Computed values

We ran HSE06 on CaC2-III (C2/m) and found that its theoretical band gap is 3.54 eV.
We ran r²SCAN on the (010) surface plane of MgK2O2 (Ibam, #72) and found that its surface energy is 0.46 J/m2.
We ran r²SCAN on PbGeO4 (I-4, #82) and found that its density is 5.09 g/cm³, its energy above competing phases is 240 meV/atom and its cohesive energy is 4.18 eV/atom.
When the (01-15) surface plane of Zn2Th2Te (R-3m, #166) is calculated with r²SCAN+rVV10, the work function is 3.55 eV.
When HfGe2O6 (P4_2/mnm, #136) is calculated with r²SCAN, the volume is 10.4 Å³/atom.
We ran r²SCAN+U on FeV(PO4)2F2 (P-1) and found that its net moment is 0.00 μB/atom.
We ran r²SCAN on Ti2CAs (P6_3/mmc, #194) and found that its volume is 13.3 Å³/atom.
We ran r²SCAN on Cd7Cs3 (Cmmm, #65) and found that its energy of formation is -0.06 eV/atom.
When HgCd2S3 (Cmc21) (temperature: 300, bands: hse06, carriers: holes, doping: 19) is calculated with r²SCAN's bands fitted to HSE06's (with spin-orbit coupling), the band gap of the bands used, in HSE06 with spin-orbit coupling is 1.60 eV.
We ran r²SCAN on Sc2Pt4GaGe (Amm2) and found that its bulk modulus is 167 GPa.
When SnGaZnSb3 (Imm2, #44) is calculated with r²SCAN (remark: only rough, in a semimetal), the ratio of the second-greatest to the greatest of the three principal plasma energies is 0.75.
When Cu5Li2Si4O14 (P-1, #2) is calculated with r²SCAN+U, the volume is 10.8 Å³/atom. When Cu5Li2Si4O14 (P-1) is measured, the volume is 10.82 Å³/atom (diffraction).
When bismuth dioxide (BiO2) (C2/c, #15) is calculated with r²SCAN+rVV10, the volume is 14.0 Å³/atom. Experiment gives it a volume of 13.98 Å³/atom (diffraction).
We ran HSE06 on inverse spinel zinc orthostannate (Imma, #74) and found that its theoretical band gap is 2.82 eV.
We ran r²SCAN on Co4Mn3Si (I4/mmm, #139) and found that its shear modulus is 127 GPa and its Young's modulus is 319 GPa.
We ran r²SCAN on IrFe (Pm-3m, #221) and found that its volume is 13.4 Å³/atom.